Computed values

Formula	Space group	Case	experiment	Theory	Remark	Result
lithium fluoride	Fm-3m, No. 225	+2% biaxial strain in the (111) plane	unstrained LiF (Fm-3m): band gap 13.6 eV (direct)	PBEsol0	-	calculated minimum vertical band gap 11.71 eV
CNNbW	P3m1, No. 156	-	-	r²SCAN	-	phonon-limited basal-plane resistivity at 300 K 28.00 micro-ohm cm; phonon contribution to the c-axis resistivity at 300 K 33.12 micro-ohm cm; electron-phonon coupling parameter 0.356; conduction-electron mean free path at 300 K 7.998 nm
ordered Ge<sub>0.5</sub>Si<sub>0.5</sub>O<sub>2</sub>	I-4, No. 82	-	-	GGA-PBEsol	without LO-TO splitting	top zone-centre optical mode 997 cm^-1
Li	Fm-3m	-	-	r2SCAN+rVV10	-	density of states N(E) averaged over approximately E<sub>F</sub> ± 0.2 eV 0.462 states/eV per atom; average v<sub>F</sub> 8.598 10⁵ m/s
N<sub>4</sub>NbZr<sub>3</sub>	Cmmm, No. 65	-	-	GGA-PBE	-	E<sub>f</sub> -1.55 eV per atom
calcium carbide-I	-	+0.5% uniaxial strain along [110]	unstrained CaC2 (P-1): volume 16.32 Å³/atom (diffraction)	PET-OMAD-S (machine-learned potential)	-	cell volume per atom 15.5 A^3/atom
CsIn	Fd-3m, No. 227	-	-	GGA-PBEsol	-	cell volume per atom 36.9 A^3/atom
GeMo	P-6m2, No. 187	-	-	GGA-PBEsol	-	phonon-limited basal-plane resistivity at 300 K 21.03 micro-ohm cm; phonon contribution to the c-axis resistivity at 300 K 8.642 micro-ohm cm; electron-phonon coupling parameter 0.169; conduction-electron mean free path at 300 K 14.37 nm
CMoW	P3m1, No. 156	-	-	r²SCAN	-	elastic constant C<sub>13</sub> 229.9 GPa; elastic constant C<sub>33</sub> 533.0 GPa; elastic constant C<sub>44</sub> 154.1 GPa; Drude plasma energy ħω_p averaged over directions 6.795 eV; intraband plasma frequency ω<sub>p</sub> (E ∥ ab) 6.239 eV; c-axis Drude plasma frequency 7.789 eV
ilmenite CdSnO3	R-3	-	-	GGA-PBEsol	doubtful	reciprocal of the direction-averaged inverse hole effective mass 2.489 m₀
ordered AlP<sub>0.5</sub>Sb<sub>0.5</sub>	P-4m2, No. 115	-	-	PBEsol+D3(BJ)	-	calculated band gap 0.50 eV
CsAu	Pm-3m	-3.6% uniaxial strain along [001], other dimensions held	unstrained CsAu (Pm-3m): optical gap 2.6 eV (optical absorption)	HSE06@PBE	-	calculated band gap 0.92 eV